revTPSS predicts that cubic Ba2 H6 Ru1 in #225 has a volume of 14.1 Å³/atom.
LDA predicts that tetragonal Cl2 H1 K1 in #140 has a volume of 21.2 Å³/atom.
LDA gives HgGeS in P3m1 (-2.4% biaxial strain in the (0001) plane) a volume of 22.5 Å³/atom.
LDA predicts that MgZn7S8 in P3m1 has a volume of 19.4 Å³/atom.
OFR2 gives Hf3Zn2In in P4/mmm (+0.5% uniaxial strain along [001]) a volume of 18.5 Å³/atom.
rVV10 predicts that tetragonal LuOBr (lutetium oxide bromide) in #129 has a volume of 20.0 Å³/atom. Measurements on it find a volume of 19.73 Å³/atom (293 K, diffraction).
r2SCAN predicts that monoclinic Al2 As2 Cd1 O2 Zn1 in #4 has a volume of 17.5 Å³/atom.
PBEsol+D3 predicts that rock-salt strontium monoxide in #225 (under biaxial strain of -2.4% in the (110) plane) has a volume of 16.1 Å³/atom. Experiment gives unstrained SrO (Fm-3m) a volume of 14.99 Å³/atom (diffraction).
r2SCAN+SOC gives cubic Li4 Pd1 Y1 in #216 a volume of 17.4 Å³/atom.
PBEsol predicts that orthorhombic ZrGe (zirconium monogermanide) in #63 (under biaxial strain of -1.5% in the (001) plane) has a volume of 18.0 Å³/atom.
LDA gives cubic dimagnesium silicide a volume of 20.4 Å³/atom. Measurements on it find a volume of 21.22 Å³/atom (diffraction).
PET-OMat-S (machine-learned potential) gives rhombohedral Al4 Co1 Ru2 in #166 (uniaxial strain ∥ [11-20]: -1%) a volume of 14.4 Å³/atom.
MEAM (force field) predicts that CuPt4 in I4/m has a volume of 14.5 Å³/atom.
r2SCAN gives monoclinic Al3 Ga1 N3 P1 in #8 a volume of 12.9 Å³/atom.
LDA predicts that cubic Ag1 Cd2 Sc1 in #225 has a volume of 18.3 Å³/atom.
r2SCAN gives cubic C1 Co3 Sc1 in #221 a volume of 10.8 Å³/atom.